{"formula": "In₂TeSe₄", "sg": "I4/m, #87", "xc": "Kwant, on bands from HSE06 with spin-orbit coupling", "remark": "or more, for an indirect gap, without phonons", "tunneling resistance-area product (RA) at zero bias [log₁₀ of Ω cm²]": 5}
{"formula": "Cs3Na2Cl5", "sg": "Immm", "xc": "HSE06", "calculated bandgap [eV]": 6.0}
{"formula": "Al₅NiFe", "sg": "Cmcm, #63", "case": "(130)-oriented surface, spin-restricted", "xc": "r²SCAN", "work function φ [eV]": 4.4}
{"formula": "PtCaP", "sg": "P6̄m2, #187", "xc": "r²SCAN", "E_form [eV/atom]": -1.3}
{"formula": "scandium monotelluride (ScTe)", "sg": "P6₃/mmc, #194", "xc": "r²SCAN", "average volume per atom [Å3/atom]": 25, "experiment": "volume = 24.71 Å³/atom (293 K, diffraction)"}
{"formula": "AuK₄Cs₅", "sg": "I4/m, #87", "case": "gap: HSE06", "xc": "r2SCAN, with independent particles", "index of refraction of the film at 193 nm": 0.93, "imaginary refractive index k of the film at 193 nm": 0.13}
{"formula": "La₃Ge₂Cl", "sg": "Immm, #71", "xc": "r²SCAN", "magnetic moment per atom [μ_B/atom]": 0.0}
{"formula": "HfAg₂Ba₂Se₅", "sg": "C2/m, #12", "xc": "HSE06", "calculated bandgap [eV]": 0.9}
{"formula": "Ga₄Co₅Fe", "sg": "P4/mmm, #123", "xc": "r²SCAN", "a* − b*": -2.9}
{"formula": "AlMgCa", "sg": "Cmcm, #63", "xc": "r²SCAN", "volumetric mass density [g/cm3]": 2.08, "signed distance to the hull of all other phases (positive above) [meV/atom]": 33, "cohesive energy per atom [eV/atom]": 2.68, "total DOS at the Fermi energy [per eV per atom]": 0.53}
{"formula": "ZnSc₆Te₂", "sg": "P6̄2m, #189", "xc": "r²SCAN", "E_form [eV/atom]": -0.7}
{"formula": "chalcopyrite copper aluminum disulfide", "sg": "I4̄2d, #122", "xc": "LDA", "E_form [eV/atom]": -0.9}
{"formula": "Pb3ZnNb2O9", "sg": "Cm", "case": "gap: HSE06, wavelength: 589, thickness: 500", "xc": "an independent-particle absorption spectrum (r2SCAN, shifted to HSE06's gap)", "calculated energy of the absorption threshold above the fundamental gap [eV]": 0.53, "refractive index n (λ = 589 nm)": 2.45, "Δn(589 nm)": 0.100, "experiment": "Pb3ZnNb2O9 (perovskite): refractive index = 2.5 (single crystal, at 632.8 nm, in the basal plane, 293 K); Pb3ZnNb2O9 (rhombohedral, R3m): size of the birefringence = 0.013 (single crystal, 298 K, optically positive, no applied field)"}
{"formula": "rock-salt thorium mononitride", "case": "wavelength: 633, thickness: 10", "xc": "r²SCAN", "minimum ħω_p over polarizations [eV]": 6.67, "principal plasma energy ratio ħω_p,mid/ħω_p,max": 1, "spectral width of the transparent region above the lowest plasmon frequency [eV]": 0.00, "reflectance R at λ = 633 nm [%]": 67, "LSPR quality factor −ε′/ε″ (λ = 633 nm)": 1.31, "L*": 80}
{"formula": "Sn₆CsTe₈", "sg": "C2/m, #12", "xc": "r2SCAN+rVV10, from the Fermi surface", "average plasma frequency ω_p [eV]": 2.21}
{"formula": "Ga₂Sr₃O₆", "sg": "I4/mmm, #139", "xc": "HSE06", "high-frequency dielectric constant ε_∞": 3.56, "lowest zone-centre optical mode frequency [cm^-1]": 85, "highest Γ-point phonon frequency including LO–TO splitting [cm^-1]": 704}
{"formula": "AgLi₃Ge", "sg": "Cmcm, #63", "xc": "r2SCAN+rVV10", "volumetric mass density [g/cm3]": 4.40, "signed distance to the hull of all other phases (positive above) [meV/atom]": 20, "cohesive energy per atom [eV/atom]": 2.71, "total DOS at the Fermi energy [per eV per atom]": 0.29}
{"formula": "Sc₅Si₄", "sg": "Cmce, #64", "xc": "r²SCAN", "calculated bandgap [eV]": 0.0}
{"formula": "Al₃Pd₃ZrY₂", "sg": "Amm2, #38", "xc": "isotropic Eliashberg theory in r2SCAN", "isotropic Eliashberg T_c (r2SCAN, SOC-corrected where applicable) [K]": 1.8}
{"formula": "CdCu₂GeTeSe₃", "sg": "Cm, #8", "xc": "Boltzmann equation in r2SCAN+rVV10", "wave-like tunneling fraction of the lattice thermal conductivity at room temperature from r2SCAN with van der Waals corrections [%]": 2.69, "max-to-min anisotropy ratio of the phonon thermal conductivity at room temperature from r²SCAN BTE calculations": 1.22, "smallest principal value of the lattice thermal conductivity tensor at room temperature from the Boltzmann transport equation with r²SCAN [W/m·K]": 3.30, "r2SCAN+vdW average phonon linewidth-to-frequency ratio at room temperature [%]": 3.2, "average κ_L at room temperature (BTE, r2SCAN) [W/m·K]": 3.74}
{"formula": "Mg₂BiNa₃O₆", "sg": "C2/m, #12", "xc": "HSE06", "calculated minimum direct energy gap [eV]": 3.81}
{"formula": "V₂O₅H₂", "sg": "C2/m, #12", "xc": "r2SCAN+rVV10", "average volume per atom [Å3/atom]": 9}
{"formula": "SnHf₃O₈", "sg": "P1̄, #2", "xc": "r²SCAN", "volumetric mass density [g/cm3]": 9.29, "signed distance to the hull of all other phases (positive above) [meV/atom]": 39, "cohesive energy per atom [eV/atom]": 7.04}
{"formula": "Rh₂ErSi₂", "sg": "I4/mmm, #139", "xc": "r²SCAN", "shear modulus [GPa]": 96, "E-modulus [GPa]": 243}